First-principles data

Q: What does LDA give for MnTe [P6₃/mmc] (remark: not the ground state)?
A: The total magnetic moment per atom is 1.70 Bohr magnetons per atom.

Task: estimate the PET-OMat-S+D3(BJ) (machine-learned potential) result for ordered Na₀.₅K₀.₅In₀.₅Ga₀.₅F₃ [F4̄3m] (strained +1.5% in shear between [001] and [110]).
Answer: strain energy per atom 0.159 meV per atom and shearing stress 0.246 GPa

Task: estimate the PBEsol result for NiSiO3 [R-3] (-0.75% uniaxial strain along [0001]).
Answer: lowest ω_opt(Γ) (< 0 if imaginary) 204.4 cm^-1

Q: What does PBEsol give for B11 TiAg (strained +1.2% in shear between [100] and [001])?
A: The lowest ω_opt(Γ) (< 0 if imaginary) is 97.19 cm^-1.

Q: What does BEEF-vdW give for KLaSe₂ [P6₃/mmc]?
A: The hole effective mass mh* harmonically averaged over directions is 1.270 m₀, the GH is 18.15 GPa, the isotropic Young's modulus in the Voigt–Reuss–Hill (VRH) scheme is 45.68 GPa, the C11 is 62.29 GPa and the C12 is 20.99 GPa.

Q: What does PBEsol give for Ag2ZnSiS2Se2 [C2]?
A: The volume is 21.7 Å³/atom.

Task: estimate the PBEsol+DMFT result for WCrSi2C4 [P3m1] (on the lattice of WMoSi2C4).
Answer: largest paramagnetic-state d-shell local moment at long times 1.391 μ_B, max. instantaneous d moment 2.320 μ_B and mass enhancement m*/m 2.361

Task: estimate the HSE06 result for SnPbW₂S₈ [P1].
Answer: theoretical band-gap energy 0.00 eV

Task: estimate the HISS result for LuCo₂Ge₂ [I4/mmm] (uniaxial [001] strain of +3%).
Answer: density of states N(E) averaged over approximately EF ± 0.2 eV 0.201 states/eV per atom, strain energy per atom 8.909 meV per atom and stress along the uniaxial loading direction (positive for tension) 6.167 GPa

Q: What does HSE06 give for scheelite-type CaMoO4 [I41/a] (+1% biaxial strain in the (110) plane) (remark: without LO-TO splitting)?
A: The maximum zone-center phonon frequency (no LO-TO splitting) is 924 cm^-1.
As measured, unstrained CaMoO4 (scheelite, I41/a) has a highest zone-centre phonon of 880 cm⁻¹ (powder, Raman).

Task: estimate the PBEsol result for Sr₂NiZnN [P4/mmm].
Answer: unit-cell edge length a 5.359 Å, c 3.556 Å, density ρ 5.094 g/cm^3 and mean NN distance 2.426 Å

Task: estimate the PBEsol result for monoclinic Cu₂GeS₃ ((010) biaxial strain, ε∥ = +1.5%, ε⊥ = 0) (remark: without LO-TO splitting).
Answer: maximum zone-center phonon frequency (no LO-TO splitting) 373 cm^-1

Q: What does PBEsol give for AgCNSe [Pnnm]?
A: The ΔEf is 0.36 eV/atom.

Task: estimate the PBEsol result for CdZn₂SeTe₂ [I4̄m2].
Answer: volume 27.9 Å³/atom

Q: What does PBEsol give for BaCdIn₃ [I4̄m2] (uniaxial [100] strain of +2%) (remark: without LO-TO splitting)?
A: The maximum zone-center phonon frequency (no LO-TO splitting) is 160 cm^-1.

Q: What does PET-OMat-S (machine-learned potential) give for Sb5AlN3P3 [P3m1] (on the lattice of In5AlN3P3)?
A: The lowest ω_opt(Γ) (< 0 if imaginary) is -54.77 cm^-1.